When Rh3CuH (space group P-3m1) is calculated with r2SCAN meta-GGA, the modulus of rigidity (G) is 96 GPa and the modulus of elasticity in tension is 253 GPa. We ran r2SCAN meta-GGA on Sc6Ru6Ga17 (space group Fm-3m) and found that its modulus of rigidity (G) is 67 GPa and its modulus of elasticity in tension is 167 GPa. We ran r2SCAN+rVV10 on K2Ba5F12 (space group R-3m) and found that its modulus of rigidity (G) is 20 GPa and its modulus of elasticity in tension is 54 GPa. We ran r2SCAN meta-GGA on TaMnCo2Sb2 (space group I-42d) and found that its modulus of rigidity (G) is 75 GPa and its modulus of elasticity in tension is 193 GPa. We ran DFT (PBEsol) on Rh5Pd2 (space group R-3m) and found that its modulus of rigidity (G) is 123 GPa and its modulus of elasticity in tension is 321 GPa. When Ca3B2N4 (space group R-3m) is calculated with r2SCAN meta-GGA, the modulus of rigidity (G) is 47 GPa and the modulus of elasticity in tension is 121 GPa. We ran r2SCAN+U on FeTeO3 (space group Pnma) and found that its modulus of rigidity (G) is 45 GPa and its modulus of elasticity in tension is 113 GPa. We ran r2SCAN+U on Cs3VMo2(SO4)6 (space group C2/m) and found that its modulus of rigidity (G) is 20 GPa and its modulus of elasticity in tension is 49 GPa. We ran r2SCAN+rVV10 on BiCu2SbS4 (space group Pmn21) and found that its modulus of rigidity (G) is 29 GPa and its modulus of elasticity in tension is 75 GPa. When Li10Ni9Ta4O24 (space group P1) is calculated with r2SCAN meta-GGA, the modulus of rigidity (G) is 87 GPa and the modulus of elasticity in tension is 217 GPa. Experiment gives Dy2O3 (Ia-3) a shear modulus of 65 GPa (ceramic, 298 K, extrapolated to zero porosity) and a Young's modulus of 186 GPa (powder, sonic resonance). When Dy2O3 (space group R-3c) is calculated with r2SCAN meta-GGA, the modulus of rigidity (G) is 67 GPa and the modulus of elasticity in tension is 176 GPa. When La7In3O2 (space group I4/mmm) is calculated with r2SCAN meta-GGA, the modulus of rigidity (G) is 27 GPa and the modulus of elasticity in tension is 70 GPa.